First-principles data

MACE-MPA-0 (machine-learned potential) run on Pb2MnS3 [C2/m, no. 12], biaxially strained by +1.6% in the (100) plane finished: atomic volume = 23.8 A^3/atom
hybrid DFT (HSE06) run on rock-salt scandium monoarsenide finished: computed electronic band gap = 0.00 eV; vs experimental value: band gap 0 eV (metallic, no gap)
DFT (LDA) run on CsGeCl3 [R3m] finished: orientationally averaged effective hole mass (harmonic average) = 0.036 m0
HSE06@PBE run on InPS4 [I-4, no. 82], P = 4 GPa finished: computed electronic band gap = 3.24 eV; vs experimental value: InPS4 (I-4) at ambient pressure: band gap 3.44 eV